First-principles data

tin(II) oxide (Cmce, orthorhombic) (relaxed from Cmce form 1) was studied in PBE+D3(BJ), where its unit-cell parameter a equals 4.590 angstrom, its lattice constant b equals 5.125 angstrom, its length of lattice vector c equals 11.83 angstrom, its D_calc equals 6.431 g/cm^3, its mean distance to the closest neighbouring atom equals 2.164 angstrom and its minimum nearest-neighbour distance for Sn equals 2.164 angstrom. Experimentally, SnO (tP4, P4/nmm) has a density of 6.45 g/cm³.
Within DFT (PBE), ordered Hf0.75Zr0.25O2 (Pmm2, orthorhombic) is found to have a unit-cell parameter a of 3.598 angstrom, a lattice constant b of 7.193 angstrom, a length of lattice vector c of 5.241 angstrom, a D_calc of 9.239 g/cm^3, a mean distance to the closest neighbouring atom of 2.066 angstrom and a minimum distance from O to its nearest neighbors of 2.062 angstrom.
Within DFT (PBEsol), InAlO3 (R32) (remark: without LO-TO splitting) is found to have a highest optical phonon frequency at Γ of 668 cm-1.
ordered PbGe0.5Si2.5 (Cm, monoclinic) ([010] axis strained uniaxially by -1%) was studied in DFT (r2SCAN), where its unit-cell parameter a equals 8.175 angstrom, its lattice constant b equals 8.188 angstrom, its length of lattice vector c equals 5.856 angstrom, its D_calc equals 5.316 g/cm^3, its mean distance to the closest neighbouring atom equals 2.463 angstrom and its minimum distance from Si to its nearest neighbors equals 2.404 angstrom.
Within DFT (PBEsol), CdHg2S3 (Imm2, orthorhombic) is found to have a D_calc of 6.676 g/cm^3, a mean distance to the closest neighbouring atom of 2.535 angstrom, a unit-cell parameter a of 4.155 angstrom, a lattice constant b of 12.45 angstrom, a length of lattice vector c of 5.864 angstrom and an average S-site bond length (4 nearest neighbors) of 2.542 angstrom.
Within DFT (r2SCAN), ordered Ta0.5Nb0.5As0.5P0.5 (Pmm2, orthorhombic) (under biaxial strain of +1.5% in the (001) plane) is found to have a distance from arsenic to the furthest atom in its first coordination sphere of 2.627 angstrom and an out-of-plane strain normal to (001) of -1.267 %.
Within GFN1-xTB (tight binding), GaAlAs2 (P3m1) (-2.4% biaxial strain in the (0001) plane, other dimensions held) is found to have a total energy per atom referenced to zero strain of 13.29 meV atom⁻¹ and an average in-plane normal stress (+ tensile, − compressive) of -4.136 GPa.
Mg4PbSiO8 (F-43m, cubic) (under biaxial strain of +1% in the (111) plane) was studied in DFT (PBEsol), where its V/N equals 10.9 Å3/atom.
Within DFT (PBEsol), alpha-trisilicon tetranitride (P31c, trigonal) (under biaxial strain of -2.25% in the (0001) plane) (remark: doubtful) is found to have a total energy per atom referenced to zero strain of 16.24 meV atom⁻¹.
Within PET-OMat-S (machine-learned potential), Ni2PtCuAl2 (P-4m2, tetragonal) (under 20 GPa) is found to have a V/N of 13.6 Å3/atom.
GeSi2 (P-3m1, trigonal) (+3.6% biaxial (0001) strain at constant perpendicular cell length) was studied in MACE-MPA-0 (machine-learned potential) (remark: without LO-TO splitting), where its highest optical phonon frequency at Γ equals 399 cm-1.
Within DFT (PBEsol), ZrCoN2 (R-3m, rhombohedral) (remark: not the ground state) is found to have a D_calc of 7.591 g/cm^3, a mean distance to the closest neighbouring atom of 2.123 angstrom, a unit-cell parameter a of 3.179 angstrom, a length of lattice vector c of 13.36 angstrom and an average Co-site bond length (6 nearest neighbors) of 2.097 angstrom.
Within DFT (PBEsol), ZrTa (P-3m1, trigonal) is found to have a V/N of 19.8 Å3/atom.
Mg2GdCu9 (P6_3/mmc, hexagonal) was studied in PBE+U, where its net spin moment equals 0.61 Bohr magnetons per atom. Experiment gives Mg2GdCu9 (P63/mmc) a saturation moment per atom of 0.5833 μB (single crystal, in a saturating field, magnetisation isotherm).
Within DFT (PBE), V9Re4As (P63/mmc) is found to have a calculated E_CBM − E_VBM over the mesh k-points only (may exceed the true E_g, taken as 0 if below 0.1 eV) of 0.00 eV.
Within PBE+D3, ordered AlAs0.5Sb0.5 (P3m1, trigonal) is found to have a formation energy per atom of -0.29 eV/atom.